Calculated properties

Crystal, Symmetry, Case, Theory, Remark, Calculated smallest direct gap [eV], expt.
AgScS2, R3m, -, GGA-PBE, -, 1.917, -
In2GaYN4, Pm, -1% uniaxial strain along [001], HSE06@PBE, -, 1.684, -
O4 Pb1 Si1, I4̄m2, in the unit cell of GeSiO₄, PBE0@PBE, -, 5.354, -
Ag1 La1 O1 S1, P3m1, at 0.5 gigapascals, HSE, -, 1.070, -
Ge3Si7, Imm2, at 4 GPa, PBEsol0, -, 1.510, -
BiSb5Te9, -, "sheet, +2% uniaxial strain along a shortest lattice vector, other dimensions held", GGA-PBE, -, 0.828, -
Br4 Pb1 Sn1, P2/m, -, rVV10, -, 1.929, -
Be1 Cd3 S3 Se1, R3m, shear strain of +3% between the [11̄00] and [112̄0] directions, r²SCAN, -, 1.912, -
antifluorite K₂Se, Fm3̄m, in the unit cell of K₂S, revPBE, -, 2.816, -
Al2 Ga6 Se7 Te1, P3m1, at 4 gigapascals, PBE+D3(BJ), doubtful: the gap is so narrow that the bands may be crossed or inverted, 0.743, -
rhombohedral BaTiO₃, -, -, DFT-LDA, -, 2.616, "BaTiO3 (tetragonal, P4mm): smallest direct gap 3.13 eV (single crystal, 298 K, from k^2 extrapolation, optical absorption edge)"
Mo4S5Se3, P3m1, -, HSE06@PBE, -, 1.202, -
O6 Pb2 Sn1 Ti1, P4mm, +1% uniaxial deformation along [110], rVV10, -, 2.284, -
Ca2 O6 Sc1 V1, I4/m, -, GGA-PBE, -, 1.592, -
alpha-B, R3̄m, +3% uniaxial deformation along [11̄00], GW (G₀W₀@PBE), -, 2.538, "B (amorphous): smallest direct gap 1.38 eV (film, from spectral dependence of imaginary permittivity, optical constants)"
Cr2 Cu1 K3 O8, P3̄m1, in the unit cell of K₃NaCr₂O₈, HSE, -, 2.364, -
ordered WSe₁.₅S₀.₅, Cm, ε_biax = -1.5% in the (100) plane, GW (G₀W₀@PBE), -, 1.598, -
Pt1 S1 Se1, -, isolated sheet, r²SCAN, -, 1.935, -
ordered WS₁.₅Se₀.₅, P3̄m1, "(0001)-plane biaxial strain: +2.4%, cell clamped out of plane", LDA (VWN), -, 1.377, -
F6 K2 Sn1, P3̄m1, -, HSE06@PBE, -, 7.417, -
Mg1 Nb2 O6, Cmmm, -, HSE06@PBE, -, 4.209, "Mg1 Nb2 O6 (Pbcn): optical gap 4.2 eV (single crystal, 15 K, optical absorption edge)"
MgCdCa8Se10, P3m1, -, GGA-PBEsol, -, 1.230, -
α-Ga2O3, R-3c, +1% uniaxial strain along [0001], r²SCAN, -, 3.570, "unstrained Ga2O3 (α (corundum), R-3c): smallest direct gap 5.3 eV"
O6 Pb1 Sr1 Zr2, Pmm2, in the unit cell of CaPbZr₂O₆, PBE0@PBE, -, 5.701, -